First-principles data

Formula, Symmetry, System, Functional, Cell volume per atom [Å³/atom], observed
MgZnO2, R3m, +1.5% biaxial strain in the (0001) plane, PET-MAD-S 1.6 (machine-learned potential), 12.0, -
K4ZnAs2, R-3m, -, SevenNet-0 (machine-learned potential), 38.3, "volume = 36.67 Å³/atom (293 K, diffraction)"
NaAlSi, P4/nmm, P = 2 GPa, r²SCAN+rVV10, 19.5, NaAlSi (P4/nmm) at ambient pressure: volume = 21.03 Å³/atom (diffraction)
BiH3, Pm-3m, -, DFT-PBEsol, 18.0, -
ScYGaN3, P3m1, -, DFT (LDA), 11.3, -
YBi2O4I, P4/mmm, -, DFT-PBEsol, 18.0, volume = 18.14 Å³/atom (diffraction)
Rh3Ag, P4/mmm, -, DFT-PBEsol, 14.3, -
AlBN2, Cm, -, rev-vdW-DF2, 9.1, -
InGa2AlP4, P-4m2, -, PBE+D3, 21.9, -
scheelite-type NaO4I, I4_1/a, -, DFT-PBEsol, 14.0, volume = 14.18 Å³/atom (diffraction)
rutile-type RhO2, -, -, DFT-PBEsol, 10.2, -
zinc-blende CdTe, -, under uniaxial strain of +3% in the [001] direction, DFT-PBEsol, 34.5, unstrained CdTe (F-43m): volume = 34.01 Å³/atom (diffraction)
GaAl2P3, I-4m2, under uniaxial strain of +0.8% in the [001] direction, DFT-PBEsol, 20.4, -
Cu, Fm-3m, +1% uniaxial strain along [111], DFT-PBE, 11.9, unstrained Cu (Fm-3m): volume = 11.81 Å³/atom (diffraction)
L1₁-ordered PtCu, -, P = 6 GPa, DFT-PBEsol, 13.1, -
cubic BAs, -, under uniaxial strain of +1.5% in the [111] direction, SCAN, 13.8, unstrained BAs (F-43m): volume = 13.63 Å³/atom (diffraction)
rock-salt YAs, -, biaxially strained by -4.5% in the (001) plane, DFT-PBE, 22.9, unstrained YAs (Fm-3m): volume = 24.21 Å³/atom (diffraction)
HfTaC2, P4/mmm, -, DFT-PBE, 11.8, -
rock-salt PbTe, Fm-3m, -, DFT-PBE, 35.3, volume = 33.90 Å³/atom (diffraction)
NaSbF6, Fm-3m, P = 6 GPa, PET-OMAD-S (machine-learned potential), 16.0, NaSbF6 (Fm-3m) at ambient pressure: volume = 17.13 Å³/atom (diffraction)
BaAg2As2, I4/mmm, -, optB86b-vdW, 23.3, "volume = 23.02 Å³/atom (295 K, diffraction)"
ZrCu, P4/nmm, -, EAM (force field), 16.5, -
φ-AgIn2, I4/mcm, -, SevenNet-0 (machine-learned potential), 23.6, volume = 22.17 Å³/atom (diffraction)
NiCu2Al3, P4/mmm, -, DFT (LDA), 12.1, -
K3NaCl4, Pm-3m, -, DFT-PBE, 30.5, -
B2NAs, P-4m2, biaxially strained by +1% in the (100) plane, PBE+D3(BJ), 9.6, -
wurtzite AlN, -, P = 1.5 GPa, optB88-vdW, 10.6, AlN (P63mc) at ambient pressure: volume = 10.43 Å³/atom (diffraction)
ZrTaC2, P4/mmm, -, DFT-PBEsol, 11.7, -
O3-NaCoO2, -, -, DFT-PBEsol, 9.3, -
hcp Re, -, -, EAM (force field), 14.7, volume = 14.71 Å³/atom (diffraction)
hexagonal close-packed Lu, -, -, DFT-r2SCAN, 29.0, volume = 29.69 Å³/atom (diffraction)
NbC, P6_3/mmc, -, SCAN, 11.4, NbC (Fm-3m): volume = 11.16 Å³/atom (diffraction)